We ran TPSS on TaNbN2 (space group P-6) (-4.5% [0001] uniaxial strain) and found that its density of states N(E) averaged over approximately EF ± 0.4 eV is 0.115 states/eV per atom. When W3MoSe2Te6 (space group Pm) ((001) biaxial strain, ε = -1%) is calculated with optB88-vdW, the density of states N(E) averaged over approximately EF ± 0.4 eV is 0.277 states/eV per atom. When GaAl2As3 (space group Cmcm) is calculated with PBEsol, the density of states N(E) averaged over approximately EF ± 0.4 eV is 0.366 states/eV per atom. When CdHgNi4O8 (space group I-4m2) is calculated with PBE, the density of states N(E) averaged over approximately EF ± 0.4 eV is 0.484 states/eV per atom, the spin polarisation near the Fermi level is 69.67 % and the largest on-site spin moment is 0.739 Bohr magnetons. We ran PBE on WMo3N4 (space group P2/m) and found that its density of states N(E) averaged over approximately EF ± 0.4 eV is 0.459 states/eV per atom and its energy relative to the ordered C2/m structure is 0.087 meV/atom. When V2GaO4 (space group Fd-3m) (-1% biaxial strain in the (110) plane) is calculated with LDA, the density of states N(E) averaged over approximately EF ± 0.4 eV is 0.656 states/eV per atom, the total energy per atom referenced to zero strain is 1.782 meV/atom and the mean in-plane stress σ∥ (positive = tensile) is -2.748 GPa. When FeSb (space group P63/mmc) is calculated with PBE (remark: doubtful), the density of states N(E) averaged over approximately EF ± 0.4 eV is 1.280 states/eV per atom. We ran PW91 on Ti2VCN2 (space group C2/m) and found that its density of states N(E) averaged over approximately EF ± 0.4 eV is 0.438 states/eV per atom. When CrN (space group I4/mmm) is calculated with PBEsol, the density of states N(E) averaged over approximately EF ± 0.4 eV is 0.793 states/eV per atom, the GH is 142.6 GPa, the VRH-averaged elastic modulus E is 363.7 GPa, the Poisson's ratio (Hill) is 0.276, the vL (polycrystal) is 8.413 km s⁻¹ and the transverse sound velocity vt of the polycrystalline aggregate is 4.683 km s⁻¹. Measurements on CrN (Fm-3m) find a Young's modulus of 400 GPa (298 K) and a Poisson's ratio of 0.22 (film). When MnFePtNi (space group Pmm2) is calculated with PBEsol, the density of states N(E) averaged over approximately EF ± 0.4 eV is 0.987 states/eV per atom and the largest on-site spin moment is 3.419 Bohr magnetons. We ran PBEsol on NbZr2TiO8 (space group C222) (remark: doubtful) and found that its density of states N(E) averaged over approximately EF ± 0.4 eV is 0.313 states/eV per atom, its spin polarisation near the Fermi level is 29.32 % and its largest on-site spin moment is 0.197 Bohr magnetons. We ran r2SCAN on W2Mo5N7 (space group P-6m2) (+1% biaxial strain in the (0001) plane) and found that its density of states N(E) averaged over approximately EF ± 0.4 eV is 0.559 states/eV per atom, its total energy per atom referenced to zero strain is 4.266 meV/atom and its mean in-plane stress σ∥ (positive = tensile) is 6.827 GPa. We ran PBE+D3(BJ) on NbW3Se8 (space group Imm2) (-4.5% uniaxial strain along [001], other dimensions held) (remark: doubtful) and found that its density of states N(E) averaged over approximately EF ± 0.4 eV is 0.292 states/eV per atom. When AuSbPBr (space group P3m1) (at 2 GPa) is calculated with PBE, the density of states N(E) averaged over approximately EF ± 0.4 eV is 0.423 states/eV per atom. We ran LDA on Ga2NP (space group Cm) and found that its density of states N(E) averaged over approximately EF ± 0.4 eV is 0.020 states/eV per atom. We ran r2SCAN on MgAl3B8 (space group Pmmm) (+2.4% biaxial strain in the (001) plane) and found that its density of states N(E) averaged over approximately EF ± 0.4 eV is 0.106 states/eV per atom, its total energy per atom referenced to zero strain is 14.92 meV/atom and its mean in-plane stress σ∥ (positive = tensile) is 10.71 GPa.